YZr<sub>2</sub>Co<sub>4</sub>Zn (space group R-3m, No. 166) / r2SCAN / computed E<sub>gap</sub> 0.00 eV
CsKNa<sub>2</sub>Cd<sub>4</sub>P<sub>4</sub> (space group I4mm, No. 107) / HSE06 / computed E<sub>gap</sub> 0.79 eV
kesterite CZTSe / HSE06 / computed E<sub>gap</sub> 0.80 eV; vs lab value: band gap 0.93 eV (tetragonal (kesterite or stannite), 300 K, spectroscopic ellipsometry)
C<sub>8</sub>H<sub>8</sub>OS<sub>2</sub> (space group P-1, No. 2), +1.5% biaxial strain in the (001) plane / TASK / computed E<sub>gap</sub> 2.49 eV
AuIF<sub>6</sub> (space group Immm, No. 71) / LDA (VWN) / computed E<sub>gap</sub> 0.42 eV
Mg<sub>3</sub>Zn<sub>3</sub>S<sub>4</sub>Se<sub>2</sub> (space group P3m1, No. 156), +2% uniaxial strain along [1-100], other dimensions held / r2SCAN / computed E<sub>gap</sub> 2.46 eV
KBaSb (space group P-62m, No. 189) / r2SCAN / computed E<sub>gap</sub> 1.02 eV
BaCo<sub>2</sub>Ge (space group P6<sub>3</sub>/mmc, No. 194) / HISS / computed E<sub>gap</sub> 0.00 eV